| compound | symmetry | case | experiment | method | remark | result |
|---|---|---|---|---|---|---|
| Mg₃SnO₄ | P-4m2 | - | - | PBEsol | without LO-TO splitting | highest Γ-point phonon frequency 597 1/cm |
| Li6AsP | P-3m1 | 2 + 2 superlattice | - | PET-OMat-S (machine-learned potential) | - | VRH shear modulus G 32.37 GPa; VRH-averaged elastic modulus E 75.21 GPa; VRH Poisson's ratio 0.162; isotropic aggregate VP 6.338 km/s; aggregate shear-wave velocity VS 4.027 km/s; θD^el 530.6 K |
| Ir5Ru | P4/mmm | - | - | SevenNet-l3i5 (machine-learned potential) | - | formation enthalpy -0.02 eV atom⁻¹ |
| TlPtHfLi | F-43m | - | - | r²SCAN+rVV10 | - | mh* (harmonic average over directions) 0.457 m_0 |
| Cu₂Na | Fd-3m | - | - | PET-MAD-S 1.6 (machine-learned potential) | - | volume per atom 15.2 Å3/atom |
| VInO₄ | F-43m | - | VInO4 (Cmcm): highest zone-centre phonon 918 cm⁻¹ (Raman) | r2SCAN | without LO-TO splitting | highest Γ-point phonon frequency 1002 1/cm |
| AuLiZn₆Pt₄ | I4/mmm | - | - | PBEsol | - | volume per atom 14.1 Å3/atom |
| ordered Ga₀.₂₅Al₀.₇₅N | P-43m | under biaxial strain of -1.5% in the (111) plane | - | r2SCAN | - | unit cell dimension a 4.365 Å; calculated density 4.127 g/cm3; average nearest-neighbor distance 1.879 Å; minimum distance from N to its nearest neighbors 1.871 Å; maximum distance from N to its first-shell neighbors 1.945 Å; out-of-plane strain normal to (111) 0.569 % |
| AlAs | P4₂/mnm | - | AlAs (zincblende, F-43m): smallest direct gap 3.03 eV (300 K, excitonic gap, high impurity content, photoluminescence) | sX-LDA | - | calculated Eg (direct) 1.940 eV |
| Ti₂CP | P6₃/mmc | - | - | MACE-MPA-0 (machine-learned potential) | - | formation enthalpy -1.04 eV atom⁻¹ |
| SrGeNb2O8 | C2/m | - | - | mBEEF | - | volume per atom 15.4 Å3/atom |
| Pt₂PdSb₂ | R-3m | uniaxial strain ε = +2% along [1-100] | - | r2SCAN | without LO-TO splitting | highest Γ-point phonon frequency 180 1/cm |
| ordered In₀.₂Al₀.₈As₀.₄P₀.₆ | R3m | - | - | r2SCAN | - | unit cell dimension a 3.988 Å; lattice parameter c 48.91 Å; calculated density 3.442 g/cm3; average nearest-neighbor distance 2.410 Å |
| GaCuRhMg | F-43m | - | - | optB88-vdW | - | lowest zone-center optical phonon frequency (negative if imaginary) 120.2 1/cm |
| Cd₃BeSe₂Te₂ | Pmm2 | - | - | TM | - | mh* (harmonic average over directions) 0.233 m_0 |
| Sr2Zn2GeSn | P-6m2 | - | - | LDA | - | N(E) within ~0.2 eV of EF 0.275 states/eV per atom |
| GdPd2In | Fm-3m | -1% biaxial strain in the (001) plane | - | WC | - | net magnetization 1.79 μB per atom |
| ZnMoO4 | P2/c | +3% uniaxial strain along [001], other dimensions held | unstrained ZnMoO4 (wolframite, P2/c): band gap 3.22 eV | r²SCAN+D3(BJ)-ATM | - | calculated band gap 2.55 eV |
| KLi2VSe4 | I-42m | - | - | PBEsol | - | c33 26.42 GPa; c44 7.80 GPa; maximum zone-centre vibrational frequency of the computational cell 364.4 1/cm; VRH Poisson's ratio 0.334; isotropic aggregate VP 3.243 km/s; aggregate shear-wave velocity VS 1.618 km/s |
| BiIrTi | F-43m | - | - | PBEsol+DMFT | - | calculated band gap 0.55 eV |
| SnAlNaTeSe₃ | P1 | at 2 gigapascals | - | r2SCAN | - | unit cell dimension a 6.435 Å; b 6.476 Å; lattice parameter c 6.715 Å; calculated density 4.372 g/cm3; average nearest-neighbor distance 2.499 Å; minimum distance from Sn to its nearest neighbors 2.529 Å |
| ScCuO₂ | Pna2₁ | in the CuGaO₂ lattice | unstrained ScCuO2 (phase not stated): optical gap 3.3 eV | HSE06 | - | calculated band gap 2.65 eV |
| B2 AgMg | Pm-3m | - | - | HSE06 | - | N(E) within ~0.4 eV of EF 0.288 states/eV per atom |
| chalcopyrite GaAgS₂ | - | under biaxial strain of -1.5% in the (110) plane | unstrained GaAgS2 (I-42d): highest zone-centre phonon 368 cm⁻¹ (a transverse E mode) | r2SCAN | without LO-TO splitting | highest Γ-point phonon frequency 370 1/cm |